Formula, Space group, System, Functional, Result, experiment
AgO, "P42/mmc, tetragonal", -, HSE06, average volume per atom 14.6 Å³ per atom, AgO (C2/c): volume = 13.33 Å³/atom (diffraction)
paramontroseite O2V, -, +1.2% equibiaxial strain in (010), SevenNet-0 (machine-learned potential), strain energy 1.162 meV atom⁻¹; avg. in-plane stress (+ = tension) 1.055 GPa, -
AgAuLi2S4Zr, "I222, orthorhombic", -, mBJ, directionally averaged hole effective mass (harmonic mean) 0.962 m₀, -
PtRu, "P4/mmm, tetragonal", -, HISS, average volume per atom 14.0 Å³ per atom, -